HSE06 gives UBrClF in R3m a calculated least direct gap of 2.73 eV.
HSE06 gives trigonal AgAlS₂ in P3m1, #156 a calculated least direct gap of 2.94 eV and a calculated band gap with spin-orbit coupling of 2.84 eV. Experiment gives AgAlS2 (I-42d) a band gap of 3.13 eV (single crystal, room-temperature gap). Experiment gives AgAlS2 (chalcopyrite, I-42d) a band gap of 3.13 eV.
r2SCAN+rVV10 shifted to the HSE06 gap predicts that monoclinic Cs₂SnBr₄Cl₂ in C2/m, #12 has a refractive index at 589 nm (at 35° from c) of 1.86, a refractive index at 589 nm (at 34° from a) of 1.91 and a refractive index at 589 nm (along b) of 1.95.
r2SCAN gives SrMnPoO6 in P312 a field gradient Vzz (Sr) of -4.68 ×10²¹ V/m², a field gradient's asymmetry (Sr) of 0.00, a quadrupole coupling size (Sr) of 34.5 MHz, a highest NQR line (Sr) of 5.75 MHz, a field gradient Vzz (Mn) of 0.34 ×10²¹ V/m² and a field gradient's asymmetry (Mn) of 0.20.
r2SCAN predicts that monoclinic Y₃Zn₄Sn₂ in C2/m, #12 has an elastic constant (C11) of 125 GPa, an elastic constant (C12) of 52.3 GPa, an elastic constant (C13) of 26.4 GPa, an elastic constant (C22) of 153 GPa, an elastic constant (C23) of 45.2 GPa and an elastic constant (C33) of 149 GPa.
r2SCAN predicts that RaSrYNbO6 in C2/c has a mean Bader basin volume (Ra) of 24.6 Å³, a mean Bader basin volume (Sr) of 17.6 Å³, a mean Bader basin volume (Y) of 12.0 Å³, a mean Bader basin volume (Nb) of 8.8 Å³ and a mean Bader basin volume (O) of 14.3 Å³.
r2SCAN+rVV10 predicts that Tl2U3Se6 in C2/m has a net magnetic moment of 0.00 μB per atom.
r2SCAN predicts that AcTc2O8I in P-3m1 has an electron mass (in the ab plane) of 1.4 m_e and an electron mass (along c) of 3.3 m_e.
r2SCAN+rVV10 predicts that rhombohedral Fr₄BeBi₂ in R3̄m, #166 has a quadrupole coupling size (Bi) of 69.7 MHz and a highest NQR line (Bi) of 11.6 MHz.
r2SCAN gives hexagonal TiNi₄Pt in P6/mmm, #191 an electrons per atom (filled shells, Ti 3d) of 2.9, a band centre from the Fermi level (filled shells, Ti 3d) of -2.68 eV, an electrons per atom (filled shells, Ni 3d) of 8.8, a band centre from the Fermi level (filled shells, Ni 3d) of -2.03 eV, an electrons per atom (filled shells, Pt 5d) of 9.0 and a band centre from the Fermi level (filled shells, Pt 5d) of -4.28 eV.
r2SCAN predicts that orthorhombic La₄GaGe₃ in Pmm2, #25 has a bulk modulus of 64 GPa.
r2SCAN predicts that tetragonal BaAu₂Ge₂ in P4/nmm, #129 has a nearest neighbours (Au–Ge) of 2.66 Å and a nearest neighbours (Ba–Au) of 3.52 Å.
r2SCAN gives tetragonal GaNbO₄ in I4₁md, #109 a quadrupole coupling size (Nb) of 32.8 MHz and a highest NQR line (Nb) of 5.15 MHz.
r2SCAN+U gives monoclinic K₂ScCrO₄ in P2/m, #10 a quadrupole coupling size (Cr) of 5.10 MHz and a highest NQR line (Cr) of 2.58 MHz.
r2SCAN+rVV10 predicts that tetragonal Tl₂Ag₂TiS₄ in P4₂/mcm, #132 has a formation energy of -0.72 eV per atom.
r2SCAN predicts that tetragonal KNaSmNbO₅ in P4/nmm, #129 has an electrons per atom (filled shells, K 3p) of 6.0, a band centre from the valence band top (filled shells, K 3p) of -12.72 eV, an electrons per atom (filled shells, Sm 5d) of 1.2, a band centre from the valence band top (filled shells, Sm 5d) of -2.65 eV, an electrons per atom (filled shells, Nb 4d) of 2.6 and a band centre from the valence band top (filled shells, Nb 4d) of -3.42 eV.